DFT results

According to r²SCAN, Bi₂Mo (I4/mcm, no. 140) has a mean atomic volume of 23.7 Å3/atom.
At the r²SCAN+rVV10 level, defect pyrochlore sodium tantalum oxide shows a net spin moment of 0.00 μB/atom.
At the a learned potential, quasi-harmonic to first order, on a structure that the potential relaxed and DFT didn't level, Mg(BF4)I (P42/ncm) shows an average linear thermal expansion coefficient at 300 K (machine-learning potential) of 20.0 ppm/K, a Grüneisen γ (300 K, ML potential) of 1.12, a thermal pressure coefficient at 300 K from a machine-learning potential of 2.02 MPa/K, a lattice thermal expansion coefficient (1/a)(da/dT) at 300 K with an ML potential of 21.2 ppm/K, a linear thermal expansion coefficient along the b axis at 300 K from a machine-learned potential of 21.2 ppm/K and a thermal expansion coefficient along the c axis at 300 K from a machine-learned potential of 17.6 ppm/K.
According to GGA-PBE, Pt₃Nb (P6₃/mmc, no. 194) has a calculated density of 17.65 g/cc, a decomposition energy ΔE_d (compound minus competing phases) of 21 meV per atom, an atomisation energy per atom of 6.55 eV per atom and a DOS at the Fermi level of 0.61 per eV per atom.
According to r²SCAN, L12 Co₃V has a calculated density of 8.73 g/cc, a decomposition energy ΔE_d (compound minus competing phases) of 42 meV per atom, an atomisation energy per atom of 4.75 eV per atom and a DOS at the Fermi level of 0.66 per eV per atom.
According to PBE0, matlockite-type BaIF (P4/nmm) has a calculated energy gap of 5.74 eV.
According to r²SCAN, BaAg₂F₄ (P4/mmm, no. 123) has a mean atomic volume of 19.3 Å3/atom.
According to GGA-PBE, NiMg₂Y (Cmcm, no. 63) has a mean atomic volume of 20.9 Å3/atom.
According to r²SCAN, Li (Im-3m) has a formation energy per atom of 0.00 eV per atom.
At the r²SCAN+rVV10 level, Rb₂CsP (P6₃mc, no. 186) shows a net spin moment of 0.00 μB/atom.
According to GGA-PBE, Mg₄YCa₃ (Im3̄m, no. 229) (spin polarisation off) has a K_0 of 30 GPa.
According to GGA-PBE, ThMnNiGe2 (I-4m2) has a formation energy per atom of -0.54 eV per atom.
According to r²SCAN+U, LaNiO3 (Pnma) has a largest local moment of 1.31 μ_B, a saturation magnetization of 0.20 T, an absolute spin polarisation at the Fermi level of 100 % and an energy by which FM order is favored over the best competing order of 29 meV per magnetic atom.
At the r²SCAN+rVV10 level, TaNi₂Te₃ (P2₁/m, no. 11) shows a formation energy per atom of -0.38 eV per atom.
At the HSE06 with spin-orbit coupling level, paraelectric antimony sulfide iodide shows a calculated energy gap of 2.03 eV. Measurements on it find an optical gap of 1.95 eV (paraelectric, 300 K, optical absorption edge).
At the r²SCAN level, diiron arsenide (Amm2, no. 38) shows a calculated density of 7.68 g/cc, a decomposition energy ΔE_d (compound minus competing phases) of 126 meV per atom, an atomisation energy per atom of 4.02 eV per atom and a DOS at the Fermi level of 0.48 per eV per atom.
At the r²SCAN level, MgNaRb₃TeO₆ (C2, no. 5) shows a formation energy per atom of -1.75 eV per atom.
At the r²SCAN level, Fe₂Sr₂O₅ (P4/mmm, no. 123) shows a calculated density of 5.36 g/cc and an atomisation energy per atom of 5.38 eV per atom.
At the r²SCAN level, AuNaS₄O₁₄ (P2₁/c, no. 14) shows a mean atomic volume of 14.8 Å3/atom. Experiment gives it a volume of 14.28 Å³/atom (153 K, diffraction).
According to GGA-PBE, Sn₂Hf₅S₁₂ (P2/m, no. 10) has a mean atomic volume of 34.3 Å3/atom.
At the r²SCAN level, AlF3 (I-42d) shows a net spin moment of 0.00 μB/atom.
At the r²SCAN level, TaCs₃Te₄ (P4̄2₁c, no. 114) shows a mean atomic volume of 49.6 Å3/atom.
At the r²SCAN level, K2SiAs2 (Ibam) shows a calculated density of 2.87 g/cc and an atomisation energy per atom of 3.01 eV per atom.
According to PBEsol+DMFT at 1200 K with a fixed double counting, paramagnetic, GaCoRh₂ (Fm3̄m, no. 225) (double counting: fixed, kelvin: 1200) has an energy gap from paramagnetic DMFT of 0.0 eV, a largest screened local moment along one axis from paramagnetic DMFT of 2.0 μ_B and a highest DMFT-calculated instantaneous local moment along the quantization axis of 2.10 μ_B.